{"compound": "CdS", "space_group": "P63mc, hexagonal", "system": "with the lattice vectors of CdSe", "method": "DFT (PBEsol)", "calculated bandgap [eV]": 0.77, "lab value": "unstrained CdS (wurtzite, P63mc): band gap = 2.42 eV (at Γ)"}
{"compound": "Co2SSe", "space_group": "P4mm", "method": "rev-vdW-DF2", "DOS near E_F (about ±0.2 eV) [states/eV per atom]": 1.093, "mean Fermi velocity ⟨v_F⟩ [10⁵ m/s]": 2.325, "spin polarisation in the vicinity of the Fermi level [%]": 24.53, "highest spin moment of any atom [Bohr magnetons]": 0.213}
{"compound": "MgZnO2", "space_group": "P3m1", "system": "+1% biaxial strain in the (0001) plane", "method": "HSE06@PBE", "calculated smallest valence-to-conduction band gap at the same k-point [eV]": 3.695, "lab value": "MgZnO2 (alloy, P63mc): band gap = 4.5 eV (film)"}
{"compound": "Ga2AlSb3Te9", "system": "isolated sheet", "method": "DFT-LDA", "DOS near E_F (about ±0.2 eV) [states/eV per atom]": 0.243}
{"compound": "AlGa3N4", "space_group": "P3m1, trigonal", "system": "-2.25% strain along [0001], no Poisson relaxation", "method": "revTPSS", "calculated bandgap [eV]": 2.22, "lab value": "Al0.25Ga0.75N (alloy, amorphous): optical gap = 4.1 eV (film, from transmission cutoff near 300 nm, UV-visible transmission)"}
{"compound": "4H-Ge", "space_group": "P63/mmc, hexagonal", "method": "r2SCAN meta-GGA", "Voigt–Reuss–Hill shear modulus [GPa]": 55.17, "E_VRH [GPa]": 132.7, "C11 [GPa]": 154.1, "C12 [GPa]": 41.39, "C13 [GPa]": 26.29, "lab value": "Ge (Fd-3m): shear modulus = 56.4 GPa (treated as isotropic solid), Young's modulus = 132 GPa"}
{"compound": "C15 Co2Nb", "system": "(001) biaxial strain, ε = +2%", "method": "LAK", "DOS near E_F (about ±0.2 eV) [states/eV per atom]": 1.490}
{"compound": "Ru2CB", "space_group": "R-3m, rhombohedral", "method": "DFT (PBEsol)", "calculated bandgap [eV]": 0.00}
{"compound": "SnGeO4", "space_group": "Cmmm, orthorhombic", "method": "GW (G0W0@LDA)", "calculated bandgap [eV]": 2.34}
{"compound": "TaNbVN3", "space_group": "P-6", "method": "PET-OMat-S (machine-learned potential)", "volume [Å^3/atom]": 10.9}
{"compound": "GaInS2", "space_group": "I222, orthorhombic", "method": "r2SCAN meta-GGA", "density [g cm⁻³]": 4.399, "mean distance to the closest neighbouring atom [Å]": 2.540, "cell length a [Å]": 6.321, "b [Å]": 7.677, "lattice parameter c [Å]": 7.737, "mean distance d_avg of the 2 nearest atoms from the S site [Å]": 2.394}
{"compound": "CsFeAlF6", "space_group": "Imma", "method": "PBE+U", "volume [Å^3/atom]": 15.5}
{"compound": "MoSe2", "system": "sheet", "method": "DFT-LDA", "ionization energy [eV]": 5.57}
{"compound": "W3MoS2Se6", "space_group": "P3m1", "system": "+0.8% biaxial strain in the (0001) plane", "method": "PBE+D3(BJ)", "ε_⊥ (normal to the (0001) plane) [%]": -0.296}
{"compound": "Zn3Mg2O5", "space_group": "I-4m2, tetragonal", "method": "rigid-ion Morse (force field)", "C44 [GPa]": 63.67}
{"compound": "Sn4PbSe5", "space_group": "I4/mmm, tetragonal", "method": "DFT (PBEsol)", "volume [Å^3/atom]": 26.8}
{"compound": "BiSnCuAg", "space_group": "P3m1, trigonal", "method": "DFT (PBE)", "remark": "doubtful", "mean Fermi velocity ⟨v_F⟩ [10⁵ m/s]": 8.206}
{"compound": "Hf2SrBaO6", "space_group": "P4/mmm, tetragonal", "system": "[110], [001] shear strain component = +3.6%", "method": "rev-vdW-DF2", "average electron effective mass [mₑ]": 0.45}
{"compound": "ZrTiSr2O6", "space_group": "P4/mmm, tetragonal", "method": "HSE06 hybrid DFT", "calculated bandgap [eV]": 3.84}
{"compound": "Al2Sc3Y2N7", "space_group": "R3m, rhombohedral", "method": "PET-OMAD-S+D3(BJ) (machine-learned potential)", "enthalpy of formation [eV per atom]": -1.82}
{"compound": "Al4InAs3Sb2", "space_group": "R3m, rhombohedral", "method": "DFT (PBE)", "calculated bandgap [eV]": 0.46}
{"compound": "tetragonal BaTiO3", "space_group": "P4mm", "method": "HSEsol", "calculated bandgap [eV]": 3.25, "lab value": "band gap = 3.3 eV (n-type)"}
{"compound": "TaWCN", "space_group": "Pmn21", "method": "r2SCAN meta-GGA", "DOS near E_F (about ±0.2 eV) [states/eV per atom]": 0.074}
{"compound": "HfN", "space_group": "P63/mmc, hexagonal", "system": "-3% equibiaxial strain in (0001), other strain components zero", "method": "DFT (PBE)", "remark": "doubtful", "mean Fermi velocity ⟨v_F⟩ [10⁵ m/s]": 5.279}
{"compound": "GeSe", "system": "isolated sheet, +0.5% in-plane biaxial strain", "method": "DFT (PBEsol)", "wavenumber of the lowest-lying optical phonon at the Brillouin zone centre (negative if imaginary) [cm⁻¹]": 70.90}
{"compound": "LaRh3B", "space_group": "Pm-3m", "method": "DFT (PBE)", "cell length a [Å]": 4.279, "density [g cm⁻³]": 9.713, "mean distance to the closest neighbouring atom [Å]": 2.317, "lab value": "a = 4.252 Å (cubic perovskite, 300 K, powder XRD)"}
{"compound": "TaP", "space_group": "P-6m2, hexagonal", "method": "DFT (PBEsol)", "DOS near E_F (about ±0.2 eV) [states/eV per atom]": 0.145, "Drude ħω_p (rms average over x, y and z) [eV]": 2.127, "in-plane Drude plasma frequency [eV]": 1.904, "ω_p ∥ c [eV]": 2.514, "direction-averaged ρλ [10⁻¹⁶ Ω m²]": 51.07, "product of resistivity and electron mean free path in the ab plane [10⁻¹⁶ Ω m²]": 59.59}
{"compound": "TiGe3C4", "space_group": "P3m1, trigonal", "method": "GFN1-xTB (tight binding)", "average electron effective mass [mₑ]": 2.03}
{"compound": "HgNa3", "space_group": "Fm-3m, cubic", "method": "DFT (PBEsol)", "volume [Å^3/atom]": 27.3}
{"compound": "In2PbTe4", "system": "isolated sheet", "method": "PET-OMat-S (machine-learned potential)", "enthalpy of formation [eV per atom]": -0.29}
{"compound": "diamond cubic Sn", "method": "AM05", "remark": "doubtful", "DOS near E_F (about ±0.2 eV) [states/eV per atom]": 0.062}
{"compound": "zinc-blende InP", "space_group": "F-43m, cubic", "method": "PW91", "Poisson's ratio (Voigt–Reuss–Hill average)": 0.276, "empirically estimated Vickers hardness [GPa]": 4.796, "v_L (polycrystal) [km/s]": 4.725, "transverse wave speed c_T in a polycrystalline solid [km/s]": 2.627, "θ_D^el [K]": 292.9, "lab value": "Poisson's ratio = 0.37 (zincblende, single crystal, 300 K, stress and strain within (111) plane, derived from measured elastic constants, ultrasound velocity), Knoop hardness = 535 kgf/mm² (sphalerite, H15 load), longitudinal speed of sound = 5.13 km/s, transverse speed of sound = 3.08 km/s, Debye temperature = 321 K"}